BaCdBO3F [P-6]; DFT-LDA; computed smallest direct gap 3.615 eV
ordered MgSbS2Br0.5Cl0.5 [Cm]; B3LYP+SOC; computed smallest direct gap 2.964 eV
GaSb-I, +1.2% shear strain between [001] and [110]; HSE06 hybrid DFT; computed smallest direct gap 0.752 eV; E(ε) − E(0) 0.592 meV per atom; shearing stress (τ) 0.544 GPa; vs experiment: unstrained GaSb (zincblende, F-43m): band gap = 0.75 eV (300 K)
ordered Cs0.5Rb0.5LaO2 [P-6m2], +3% biaxial strain in the (0001) plane, other dimensions held; revM11; computed smallest direct gap 9.589 eV
La2Mn2O3Te2 [I4/mmm], -0.8% biaxial strain in the (100) plane; LDA+U; computed smallest direct gap 1.574 eV
GeN3Cl [P21/m], on the lattice of PbN3Cl; PBE0; computed smallest direct gap 4.340 eV
VNO [P21/c], on the lattice of NbNO; DFT (PBEsol); computed smallest direct gap 0.624 eV
K2PbGeBr6 [R3], at 3 GPa; HSE06 hybrid DFT; computed smallest direct gap 2.571 eV
Al2GaB2P5 [Cm], +4.5% uniaxial strain along [010], other dimensions held; vdW-DF3-opt1; computed smallest direct gap 0.777 eV
InCuSe2 [R-3m]; HSE06 hybrid DFT; computed smallest direct gap 1.372 eV; vs experiment: InCuSe2 (I-42d): band gap = 1.0 eV
Ga5C3N [P63mc], on the lattice of Al5C3N; evGW0@r2SCAN; computed smallest direct gap 1.786 eV
Sr2GaNbO6 [I4/m]; DFT (PBEsol); computed smallest direct gap 3.508 eV; vs experiment: band gap = 3.8 eV (powder, diffuse reflectance)
Cd3GeI8 [R-3m], +0.5% biaxial strain in the (0001) plane; HSE06 hybrid DFT; computed smallest direct gap 3.147 eV
I [P2/c]; DFT-LDA; computed smallest direct gap 0.783 eV; vs experiment: I (Cmce): band gap = 1.3 eV
AgCd2GaTe4 [I-42m], -0.5% biaxial strain in the (001) plane; DD-r2SCANH; computed smallest direct gap 1.548 eV
HfZrTiS6 [Cm], -2.4% uniaxial strain along [010]; DD-RSH-CAM; computed smallest direct gap 1.393 eV
Ga2AlN2P [Imm2], +2.4% biaxial strain in the (001) plane; r2SCAN0; computed smallest direct gap 2.268 eV
Al4NSb3 [I-42m], +1.5% uniaxial strain along [110]; HSE06 hybrid DFT; computed smallest direct gap 0.883 eV; E(ε) − E(0) 1.678 meV per atom; tension-positive uniaxial stress 1.560 GPa
beta-GaS [P63/mmc]; DSH; computed smallest direct gap 3.308 eV; vs experiment: smallest direct gap = 2.83 eV (single crystal, 298 K, E0 reflection peak at zone centre, possibly excitonic, same for both polarizations)
MgCdHg2Se4 [I-42m], +1.6% uniaxial strain along [100], other dimensions held; r2SCAN meta-GGA; computed smallest direct gap 0.594 eV
ordered CuIn0.5Al0.5Se2 [I-4], -0.75% biaxial strain in the (001) plane; HSE06 hybrid DFT; computed smallest direct gap 1.514 eV; E(ε) − E(0) 0.565 meV per atom; half-trace of the in-plane stress tensor (compression negative) -0.527 GPa
BaPdO3 [P6322]; DFT-LDA; computed smallest direct gap 1.748 eV
CaMgTe2 [R-3m], -1.2% biaxial strain in the (0001) plane; TASK; computed smallest direct gap 3.886 eV
ordered ZnSe0.5Te0.5 [Pmc21]; SCAN0; computed smallest direct gap 3.118 eV; vs experiment: ZnSe0.5Te0.5 (alloy, F-43m): band gap = 2.3 eV
Na3TeF [Pm-3m], at 4 GPa; B1WC; computed smallest direct gap 4.044 eV
ordered Cd0.5Hg0.5PbS1.5Se0.5 [Pm]; SCAN0; computed smallest direct gap 2.971 eV
GaAsSe4 [P-42c]; r2SCAN meta-GGA; computed smallest direct gap 1.521 eV
Cd2In2O5 [R3m]; DSH; computed smallest direct gap 2.349 eV
InGa2Sb3 [I-4m2], at 3 GPa; DFT (PBEsol) (remark: doubtful: the gap is so narrow that the bands may be crossed or inverted); computed smallest direct gap 0.088 eV
Cu2ZnHfS4 [I-42m], -0.8% biaxial strain in the (001) plane; HSE06 hybrid DFT; computed smallest direct gap 2.423 eV
NaLi2BiI6 [R3], +3% biaxial strain in the (0001) plane, other dimensions held; HSE06 hybrid DFT; computed smallest direct gap 3.514 eV
TlYS2 [R3m]; r2SCAN meta-GGA; computed smallest direct gap 2.857 eV